{"compound": "Ta10Nb3", "space_group": "P-1", "system": "(010) surface, 10.8 Å film", "method": "DFT-PBEsol", "surface formation energy [J/m2]": 2.91}
{"compound": "intermetallic YAl", "system": "(001) film, around 11 angstroms thick, outermost aluminum swapped out for silicon", "method": "MGGAC", "density of electronic states g(E) within roughly 0.2 eV on either side of the Fermi level [states/eV per atom]": 0.750}
{"compound": "Ga4AlAs5", "space_group": "I-4", "system": "(100) surface, 18.0 Å film", "method": "DFT-r2SCAN", "valence band maximum below the vacuum level [eV]": 4.67}
{"compound": "cesium tantalum bromide Cs₂TaBr₆", "space_group": "P3̄m1", "system": "(0001) slab, 12.5 Å thin film", "method": "DFT-r2SCAN", "density of electronic states g(E) within roughly 0.2 eV on either side of the Fermi level [states/eV per atom]": 1.186}
{"compound": "intermetallic Zr₂Al₃", "space_group": "Fdd2", "system": "(100) slab, 7.2 Å thin film", "method": "DFT-HSE06", "density of electronic states g(E) within roughly 0.2 eV on either side of the Fermi level [states/eV per atom]": 0.532}
{"compound": "intermetallic Au₆AgIn₂", "system": "(100) film, ~9 Å thick", "method": "BEEF-vdW", "vacuum work function [eV]": 4.64}
{"compound": "intermetallic Sr₂RhZn", "space_group": "R3m", "system": "(112̄0) slab, 6.5 Å thin film", "method": "DFT-r2SCAN", "vacuum work function [eV]": 2.97}
{"compound": "scheelite-type scandium vanadate", "space_group": "I4₁/a", "method": "DFT-HSE06", "computed largest energy gap near the Fermi level [eV]": 4.116, "computed HOMO-LUMO gap [eV]": 4.116, "measured": "ScVO4 (I41/amd): optical gap = 3.49 eV (77 K, lowest band of the luminescence excitation spectrum)"}
{"compound": "intermetallic Ni₄AgIn", "space_group": "F4̄3m", "method": "DFT-PBEsol", "remark": "not the ground state; doubtful", "density of electronic states g(E) within roughly 0.4 eV on either side of the Fermi level [states/eV per atom]": 1.040}
{"compound": "zirconium titanium oxide Zr₆Ti₁₂O", "space_group": "R3̄m", "system": "(0001) slab, 9.6 Å thin film", "method": "HISS", "density of electronic states g(E) within roughly 0.2 eV on either side of the Fermi level [states/eV per atom]": 1.078}
{"compound": "SnGe₄S₂Se₃", "space_group": "R3m", "method": "DFT-r2SCAN", "remark": "doubtful: the gap is so narrow that the bands may be inverted", "directional harmonic mean hole mass ⟨1/m_h*⟩⁻¹ [mₑ]": 0.233}
{"compound": "intermetallic Pd₅Al₃", "space_group": "P6₃/mcm", "system": "V_Pd⁰ (15-fold site), 32-atom host supercell, Al-rich regime", "method": "DFT-r2SCAN", "formation energy E_f [eV]": 0.39}
{"compound": "CsSrCl3", "space_group": "P4/mbm", "method": "PET-OMat-S+D3(BJ) (machine-learned potential)", "bulk modulus B_0 [GPa]": 22}
{"compound": "intermetallic ScRhCuAl", "space_group": "F4̄3m", "method": "SevenNet-0 (machine-learned potential)", "E_f [eV/atom]": -0.76}
{"compound": "lanthanum indate", "space_group": "P6₃/mmc", "system": "(101̄0) slab, 13.2 Å thin film", "method": "DFT-HSE06", "computed direct gap E_g,dir [eV]": 3.562}
{"compound": "Mg3Ga", "space_group": "Pm-3m", "system": "(111) surface, 12.4 Å film", "method": "optB86b-vdW", "remark": "doubtful", "density of electronic states g(E) within roughly 0.2 eV on either side of the Fermi level [states/eV per atom]": 0.420}
{"compound": "intermetallic Ta₄W₄Mo₃", "space_group": "C2/m", "method": "HISS", "computed band gap E_g [eV]": 0.00}
{"compound": "vanadium tin sulfide VSnS₄", "space_group": "Imma", "system": "(110) slab, 9.8 Å thin film", "method": "DFT-r2SCAN", "surface formation energy [J/m2]": 0.22}
{"compound": "Sn₅GeSe₁₂", "space_group": "C2", "method": "PET-OMat-S+D3(BJ) (machine-learned potential)", "bulk modulus B_0 [GPa]": 15}
{"compound": "intermetallic Ti₃Ru₂Au", "space_group": "P4/mmm", "method": "PET-OMat-S (machine-learned potential)", "c44 [GPa]": 69.39, "ν_VRH": 0.328, "polycrystalline P-wave velocity [km/s]": 5.223, "polycrystalline shear wave velocity [km/s]": 2.643, "Θ_D (elastic) [K]": 353.3}
{"compound": "GaAl₂PAs₂", "space_group": "Immm", "system": "(001) slab, 11.3 Å thin film", "method": "r2SCAN+D3(BJ)", "remark": "doubtful: it includes the strain energy of another functional's geometry", "surface formation energy [J/m2]": 0.90}
{"compound": "intermetallic SrMgNiGa", "space_group": "R3m", "system": "(112̄0) slab, 8.5 Å thin film", "method": "DFT-r2SCAN", "density of electronic states g(E) within roughly 0.2 eV on either side of the Fermi level [states/eV per atom]": 0.674}
{"compound": "intermetallic Sr₈RhAu₂", "space_group": "C2/m", "method": "DFT-PBEsol", "density of electronic states g(E) within roughly 0.4 eV on either side of the Fermi level [states/eV per atom]": 0.687}
{"compound": "Mo3SnS6Se2", "space_group": "P3m1", "system": "P substituting for S (site 2 of 6), 1 in 18", "method": "DFT-HSE06", "remark": "doubtful: it includes the strain energy of another functional's geometry", "ΔE_sub [eV]": 1.69}
{"compound": "scandium indium aluminum nitride ScIn₃AlN₅", "space_group": "Imm2", "system": "(100) slab, 5.1 Å thin film", "method": "DFT (LDA)", "remark": "doubtful: it includes the strain energy of another functional's geometry", "surface formation energy [J/m2]": 1.82}
{"compound": "Sc₄CP₂", "space_group": "Pbam", "method": "DFT-r2SCAN", "a-axis length [angstrom]": 6.497, "lattice constant b [angstrom]": 10.44, "c-axis length [angstrom]": 3.693, "mass density [g/cc]": 3.364, "average nearest-neighbour interatomic distance [angstrom]": 2.382, "shortest interatomic distance [angstrom]": 2.207}
{"compound": "SrAl4O7", "space_group": "C2/c", "system": "Na substituting for Sr, 1 in 4", "method": "DFT-r2SCAN", "net spin magnetization integrated over the cell [μ_B]": 1, "highest spin magnetic moment among all atomic sites [μ_B]": 0.444}
{"compound": "Pt2SSe3", "space_group": "P3m1", "system": "Br substituting for Se (site 1 of 3), 3.7% Br", "method": "r2SCAN+rVV10", "density of electronic states g(E) within roughly 0.4 eV on either side of the Fermi level [states/eV per atom]": 0.263}
{"compound": "Sr2AgAl", "space_group": "P21/m", "system": "(010) surface, 4.7 Å film", "method": "HSE12s", "vacuum work function [eV]": 2.66}
{"compound": "iron rhodium boride Fe₂Rh₆B", "space_group": "Fm3̄m", "system": "C_B, 1 of 4 replaced", "method": "DFT-r2SCAN", "density of electronic states g(E) within roughly 0.4 eV on either side of the Fermi level [states/eV per atom]": 0.668, "electron spin polarization in an energy window around E_F [%]": 17.04, "highest spin magnetic moment among all atomic sites [μ_B]": 3.580}
{"compound": "ScZrSi", "space_group": "P4/nmm", "system": "neutral Zr vacancy, 24-atom cell, from the pure elements", "method": "DFT-HSE06", "remark": "doubtful: it includes the strain energy of another functional's geometry", "formation energy E_f [eV]": 1.86}
{"compound": "Ba₂GaAsP", "space_group": "Pmmn", "method": "WC", "density of electronic states g(E) within roughly 0.4 eV on either side of the Fermi level [states/eV per atom]": 0.320}